When Be3Ti (R-3m) (+2.4% uniaxial strain along [11-20]) is calculated with PBEsol, the lattice constant c is 21.03 Å, the density is 3.058 g/cm³, the mean distance to the nearest neighbour is 2.251 Å, the shortest distance from Be to its first shell of neighbours is 2.127 Å, the longest distance from Be to its first shell of neighbours is 2.291 Å and the mean transverse strain is -0.468 %. Experiment gives unstrained Be3Ti (NbBe3 type, R-3m) a = 4.49, c = 21.32 Å. Experiment gives unstrained Be3Ti (R-3m) a density of 3.008 g/cm³ (X-ray density).
We ran PBE on Ni4AgCuSn2 (R-3m) (+0.8% uniaxial strain along [1-100]) and found that its lattice constant c is 21.21 Å, its density is 9.420 g/cm³, its mean distance to the nearest neighbour is 2.573 Å, its shortest distance from Cu to its first shell of neighbours is 2.531 Å, its longest distance from Cu to its first shell of neighbours is 2.619 Å and its mean transverse strain is -0.348 %.
We ran PBEsol on rhombohedral InGa4P3As2 (No. 160) (-2% (10-10) biaxial strain) and found that its lattice constant c is 47.72 Å, its density is 4.906 g/cm³, its mean distance to the nearest neighbour is 2.362 Å, its shortest distance from P to its first shell of neighbours is 2.314 Å, its longest distance from P to its first shell of neighbours is 2.469 Å and its strain normal to the (10-10) plane is 1.325 %.
We ran PBEsol on tetragonal Sn3SSeTe (No. 107) (-2% (100) biaxial strain) and found that its lattice constant c is 17.78 Å, its density is 6.152 g/cm³, its mean distance to the nearest neighbour is 2.854 Å, its shortest distance from Se to its first shell of neighbours is 2.862 Å, its longest distance from Se to its first shell of neighbours is 3.115 Å and its strain normal to the (100) plane is 1.893 %.
We ran r²SCAN on tetragonal Rb2HgF4 (No. 139) (at a pressure of 1.5 GPa) (remark: doubtful) and found that its lattice constant c is 13.66 Å. Experimentally, Rb2HgF4 (I4/mmm) at ambient pressure has c = 13.757 Å (single crystal, single-crystal diffraction).
We ran PBE on rhombohedral Co3NiSi8 (No. 166) (-0.5% strain applied along the [11-20] axis) and found that its lattice constant c is 37.30 Å, its density is 4.945 g/cm³, its mean distance to the nearest neighbour is 2.302 Å, its shortest distance from Ni to its first shell of neighbours is 2.334 Å, its longest distance from Ni to its first shell of neighbours is 2.384 Å and its mean transverse strain is 0.162 %.
When trigonal SbBP2 (No. 164) is calculated with rev-vdW-DF2 (remark: doubtful), the lattice constant c is 15.55 Å.
When tetragonal Sr2TiMnO6 (No. 123) (+1% strain applied along the [100] axis) is calculated with LDA (remark: not the ground state), the lattice constant c is 7.550 Å, the density is 5.609 g/cm³, the mean distance to the nearest neighbour is 2.038 Å, the shortest distance from Ti to its first shell of neighbours is 1.903 Å, the longest distance from Ti to its first shell of neighbours is 1.934 Å and the mean transverse strain is -0.233 %.
We ran PBEsol on hexagonal Mo2Ni3P (No. 194) (-1.5% (10-10) biaxial strain) and found that its lattice constant c is 7.206 Å, its density is 9.643 g/cm³, its mean distance to the nearest neighbour is 2.383 Å, its shortest distance from P to its first shell of neighbours is 2.256 Å, its longest distance from P to its first shell of neighbours is 2.272 Å and its strain normal to the (10-10) plane is 1.308 %. Experimentally, unstrained Mo2Ni3P (MgZn2 type, P63/mmc) has a = 4.688, c = 7.601 Å (X-ray diffraction) and a density of 9.15 g/cm³ (X-ray density, X-ray diffraction).
We ran PBE on rhombohedral Ga7P5As2 (No. 160) (+1.5% (10-10) biaxial strain) and found that its lattice constant c is 68.57 Å, its density is 4.252 g/cm³, its mean distance to the nearest neighbour is 2.413 Å, its shortest distance from P to its first shell of neighbours is 2.406 Å, its longest distance from P to its first shell of neighbours is 2.424 Å and its strain normal to the (10-10) plane is -0.775 %.
When hexagonal YGa2 (No. 191) is calculated with r²SCAN, the lattice constant c is 4.140 Å, the density is 6.076 g/cm³ and the mean distance to the nearest neighbour is 2.664 Å. When YGa2 (P6/mmm) is measured, a = 4.211, c = 4.112 Å (diffraction).
When SnSi5C6 (P3m1) (+1.5% biaxial strain in the (10-10) plane) is calculated with r²SCAN, the lattice constant c is 15.82 Å, the density is 3.980 g/cm³, the mean distance to the nearest neighbour is 1.917 Å, the shortest distance from Si to its first shell of neighbours is 1.859 Å, the longest distance from Si to its first shell of neighbours is 1.946 Å and the strain normal to the (10-10) plane is -0.492 %.
We ran PBE+D3(BJ) on AlBAs2 (P-3m1) (remark: doubtful) and found that its lattice constant c is 13.97 Å.
When Ga6Al2TeSe7 (P3m1) (+1% biaxial strain in the (10-10) plane) is calculated with r2SCAN+D3(BJ), the lattice constant c is 32.80 Å, the density is 4.655 g/cm³, the mean distance to the nearest neighbour is 2.463 Å, the shortest distance from Al to its first shell of neighbours is 2.450 Å, the longest distance from Al to its first shell of neighbours is 2.485 Å and the strain normal to the (10-10) plane is -0.343 %.
When tetragonal TaNb2Ru3 (No. 123) (-2.4% (100) biaxial strain) is calculated with PBE, the lattice constant c is 10.01 Å, the density is 11.80 g/cm³, the mean distance to the nearest neighbour is 2.713 Å, the shortest distance from Ta to its first shell of neighbours is 2.690 Å, the longest distance from Ta to its first shell of neighbours is 2.690 Å and the strain normal to the (100) plane is 2.998 %.
When CuFe (P-6m2) (-3% biaxial strain in the (10-10) plane) is calculated with PBEsol, the lattice constant c is 4.103 Å, the density is 9.103 g/cm³, the mean distance to the nearest neighbour is 2.399 Å, the shortest distance from Cu to its first shell of neighbours is 2.399 Å, the longest distance from Cu to its first shell of neighbours is 2.517 Å and the strain normal to the (10-10) plane is 3.302 %.